Calculated properties

Q: What does DFT (PBE) give for MgZn2O3 (magnesium zinc oxide) (Cc, No. 9)?
A: The computed E_gap is 1.54 eV.
Measurements on MgZn2O3 (alloy, P63mc) find a band gap of 3.99 eV (film, optical transmission).

Task: estimate the DFT (PBE) result for Sc2Fe4Nb2Si7 (scandium iron niobium silicide) (I4/mmm, No. 139).
Answer: length of lattice vector a 12.86 Å and lattice parameter c 4.972 Å